NaIrSSe (#160) / GGA-PBEsol / V/N 19.2 A^3/atom
TiPdP (#189), with the lattice vectors of ScPdP / vdW-DF2 / density of states N(E) averaged over approximately E_F ± 0.2 eV 1.128 states/eV per atom
MgZn3Se3Te (#38), +1.5% (001) biaxial strain / GAM / V/N 27.5 A^3/atom
In2CoNiSb2 (#160), -0.5% (10-10) biaxial strain / HSE / V/N 19.3 A^3/atom
Sn2S3Se (#2), -0.8% (100) biaxial strain / r²SCAN+D3(BJ) / first-shell Se bond distance (max.) 2.677 Å / relative change in the (100) interplanar spacing 0.566 %
BaAlSb2O8 (#164) / r²SCAN / V/N 16.5 A^3/atom
3R-tantalum disulfide (#160), -2% (0001) biaxial strain / r²SCAN+D3(BJ) / V/N 18.7 A^3/atom; vs measured: unstrained TaS2 (Fmm2): volume = 35.06 Å³/atom (diffraction)
WV3Si3Ge (#6) / HISS / calculated E_g 0.00 eV
Si4S7O (#1) / HISS / calculated min. direct gap 4.647 eV
CdHfZn4 (P6/mmm) / rMS-RPBEl / density of states N(E) averaged over approximately E_F ± 0.2 eV 0.292 states/eV per atom
Ca2CdIBr5 (Cm), -1.2% uniaxial strain along [010] / r²SCANh+SOC / calculated E_g 3.73 eV
CsAgHfF6 (P312) / optB88-vdW / calculated E_g 3.31 eV